First-principles data

crystal, space group, case, theory, remark, result, observed
Zr2N2O, "I4/mmm, tetragonal", -, PBEsol, -, bulk elastic modulus 157 GPa, -
Ta2GaC, "R-3m, rhombohedral", -, PBEsol, -, ρ(300 K) 24.3 μΩ cm, -
LaY2Sn, P4mm, -, HISS+SOC, -, DOS within ~0.2 eV of EF 0.579 states/eV per atom; mean Fermi velocity ⟨vF⟩ 3.853 10⁵ m/s, -
ilmenite-type nickel titanate, -, -, HSE06, not the ground state, cell parameter a 5.023 Å; lattice constant c 13.79 Å; crystal density 5.113 g/cm^3; average nearest-neighbor distance ⟨dNN⟩ 1.896 Å; average bond length from Ti to its 6 closest atoms 1.973 Å, "a = 5.03, c = 13.79 Å, density = 5 g/cm³ (hexagonal, 298 K)"
Zn2GeSe4, "I-42m, tetragonal", -, r²SCAN, -, ε(0) 9.5, -
Tl2ZrF6, "P-3m1, trigonal", -, r²SCAN, without LO-TO splitting, highest phonon wavenumber at q = 0 (without LO–TO splitting) 569 cm^-1, -
CuAl2-type Zr2Ni, -, -, r²SCAN, -, formation energy per atom -0.31 eV/atom, "formation enthalpy = -112 kJ/mol (powder, calorimetry)"
TiTaInC, "P63mc, hexagonal", at the lattice parameters of TiVInC, TM, -, DOS within ~0.2 eV of EF 0.284 states/eV per atom, -
pyrite-type PtP2, Pa-3, -, HSE06, -, cell volume per atom 15.4 A^3/atom, volume = 15.40 Å³/atom (diffraction)
rhombohedral potassium niobate, "R3m, rhombohedral", (11-20) plane strained biaxially by +2%, GW (G0W0 from HSE06), -, calculated lowest direct band-gap energy E_dir 5.263 eV, -
dipotassium ditelluride (KTe), "Pbam, orthorhombic", (001) plane strained biaxially by -0.8%, r²SCAN, -, cell volume per atom 35.6 A^3/atom, unstrained KTe (P63/mmc): volume = 42.70 Å³/atom (diffraction)
Ge4SSeTe2, "R3m, rhombohedral", (0001) plane strained biaxially by -1%, rev-vdW-DF2, -, calculated band gap Eg 0.37 eV, -
Ba3Zn2, P-3m1, -, r²SCAN, -, DOS within ~0.2 eV of EF 1.135 states/eV per atom; free-carrier plasma energy averaged over all directions 3.041 eV; basal-plane Drude plasma energy ħω_p 3.071 eV; unscreened plasma frequency along c 2.981 eV; orientationally averaged ρλ figure of merit 18.32 10⁻¹⁶ Ω m²; ρλ figure of merit for basal-plane transport 18.20 10⁻¹⁶ Ω m², -
MgCdSn2P4, "I-4, tetragonal", -, LDA, -, me* 0.09 m₀, -
In3BP4, "P-4m2, tetragonal", -, MACE-MPA-0 (machine-learned potential), -, cell volume per atom 22.5 A^3/atom, -
YAgS2, "P3m1, trigonal", -, PBEsol, -, C33 106.9 GPa; C44 9.49 GPa; Poisson's ratio νH in the Hill approximation 0.378; longitudinal acoustic velocity (polycrystalline average) 4.499 km/s; transverse sound velocity vt of the polycrystalline aggregate 1.991 km/s; θD from elastic constants 237.7 K, -